MoS4Se2W2 in P3m1, #156, neutral Mo on the W site (site 1 of 2), 36-atom host supercell, chemical potentials taken from the elemental phases / MACE-MPA-0+D3(BJ) (machine-learned potential) / formation enthalpy -0.19 eV
CdTe3Zn2(11-20) in P3m1, #156, 8.7 Å thick film / PBE0@PBE / calculated E_g^dir 3.268 eV
CdTeMoO6 in P-421m, Zn substituting for Cd, 1 in 4 / DFT (LDA) (remark: doubtful: it includes the strain energy of another functional's geometry) / substitutional energy -0.54 eV
Co6Fe2MnSi3 in I4/mmm, #139, neutral Co vacancy (next to 4 Fe and 4 Si), periodic cell with 24 atoms / DFT-PBE / mean radial displacement of the defect's first coordination shell (positive outward) -0.083 Å / maximum displacement of a host atom from its unrelaxed position 0.124 Å
Bi2S3Sb2Te3 in Cm, #8, free-standing 2D crystal, number of layers: 1 / PET-OMAD-S+D3(BJ) (machine-learned potential) / cleavage energy 0.63 J/m²
AsGaInN in R3m, #160 / PET-OMat-S (machine-learned potential) / lowest zone-centre optic mode frequency (negative when imaginary) 70.14 cm⁻¹
C5Si4Sn in I-4, #82, neutral Si vacancy, periodic cell with 30 atoms / DFT-r2SCAN / net spin magnetisation per cell 2 Bohr magnetons / maximum local spin moment 0.346 Bohr magnetons
Pb3S2Se in P-3m1, #164 / DFT-PBEsol / lattice parameter a 4.212 Å / unit-cell edge length c 10.33 Å / calculated density 7.999 g/cc / mean nearest-neighbour distance 2.967 Å / shortest interatomic distance d_min 2.953 Å
Te-I(0001), 11.9 Å thick film / HSEsol / calculated band gap E_g 0.28 eV; vs experimental value: bulk Te (P3121): band gap 0.32 eV (298 K)
GeSeSnTe in R3m, #160 / MACE-MPA-0 (machine-learned potential) / lowest zone-centre optic mode frequency (negative when imaginary) 58.61 cm⁻¹
BiSb3Te6 in P1, #1, substitutional As on the Te site (site 3 of 6), 1 of 18 replaced / DFT-PBE (remark: doubtful: it includes the strain energy of another functional's geometry) / substitutional energy 0.91 eV
InAlN2 in Pna21, (010) surface, 16.6 Å film / PBE+D3 (remark: doubtful: it includes the strain energy of another functional's geometry) / surface energy σ 2.01 J/m²
Bi4P4S3Te3 in P2/m, #10 / SevenNet-l3i5 (machine-learned potential) (remark: doubtful: it relaxed to a cell whose proportions differ from the given one's by over 8%) / modulus of rigidity (Hill average) 8.40 GPa / Young's modulus E in the Hill approximation 21.82 GPa / maximum zone-centre phonon frequency ω_max of the modelled cell 480.0 cm⁻¹
AlGaIn2O6 in R3, #146 / MACE-MPA-0 (machine-learned potential) / single-crystal elastic constant C44 72.90 GPa / maximum zone-centre phonon frequency ω_max of the modelled cell 628.1 cm⁻¹ / ΔH_mix relative to AlIn3O6 (R3) and AlGa3O6 (R3) 9.035 meV/atom / Voigt-Reuss-Hill Poisson ratio ν_VRH 0.291 / longitudinal sound velocity v_l (polycrystalline) 6.582 km s⁻¹ / transverse sound velocity v_t of the polycrystalline aggregate 3.571 km s⁻¹
Al5PAs4 in I-4m2 / PET-MAD-S 1.6 (machine-learned potential) / bulk elastic modulus 70 GPa
Ge3Sn in P-6m2, #187 / DFT-r2SCAN / lattice parameter a 4.173 Å / unit-cell edge length c 13.69 Å
Ba2TiRuO6 in P4/mmm / DFT-r2SCAN / DOS near E_F (about ±0.4 eV) 0.163 states/eV per atom / spin polarisation near the Fermi level -58.60 % / maximum local spin moment 1.120 Bohr magnetons
HfN4Ti2Zr in I-4m2, #119, substitutional Bi on the Ti site (site 2 of 2), 1 of 8 replaced / DFT-r2SCAN / DOS near E_F (about ±0.4 eV) 0.387 states/eV per atom
HgMgS4Zn2(11-20) in P3m1, #156, 3.9 Å thick film / DFT-PBEsol / calculated band gap E_g 2.45 eV
LiNa2O6Rh3(010) in C2/m, #12, 14.1 Å thick film / r²SCAN+D3(BJ)-ATM / surface energy σ 2.22 J/m²
Ir2P, (111) slab, approximately 10 Å thick, with Ru on the outermost Ir sites / DFT-PBE / DOS near E_F (about ±0.2 eV) 0.800 states/eV per atom
Cd2SSe(11-20) in P3m1, #156, 6.4 Å thick film / HSE06@PBE / ionisation energy 6.56 eV
MoSSe in Cm, #8 / PET-OMat-S+D3(BJ) (machine-learned potential) / V/N 18.5 Å3/atom
Co4Pd(010) in Immm, #71, 5.3 Å thick film / DFT-PBE / surface energy σ 2.25 J/m²
GeMgO3 in C2/m, #12 / DFT-PBEsol / heat of formation -2.25 eV atom⁻¹; vs experimental value: GeMgO3 (phase not stated): formation enthalpy -1208.3 kJ/mol, or -2.5046 eV/atom (298 K)
O4SiZr(110) in F-43m, #216, 8.8 Å thick film / MACE-MPA-0+D3(BJ) (machine-learned potential) / surface energy σ 1.30 J/m²
S3SeW2 in Pmm2, #25, neutral W vacancy (site 4 of 4), 24-atom host supercell, chemical potentials taken from the elemental phases / PBE+D3(BJ) / formation enthalpy 5.76 eV
ferroelectric LiO3Ta in R3c, #161, substitutional N on the O site, doped with 8.33% nitrogen / DFT-r2SCAN / net spin magnetisation per cell 1 Bohr magnetons / maximum local spin moment 0.557 Bohr magnetons
wurtzite GaN in P63mc, (10-10) surface, 11.0 Å film / HSE06@PBE / calculated band gap E_g 2.82 eV; vs experimental value: bulk GaN (wurtzite, P63mc): band gap 3.42 eV (300 K)
FePd in R-3m, (11-20) surface, 8.1 Å film / DFT-PBE / magnetic moment 1.68 μB per atom
BiCdClS2(001) in Pnma, #62, 18.8 Å thick film / HSE06@PBE / ionisation energy 5.63 eV
B1 NSc / DFT-HSE06 / calculated band gap E_g 0.93 eV; vs experimental value: band gap 1.2 eV (rock salt, ARPES)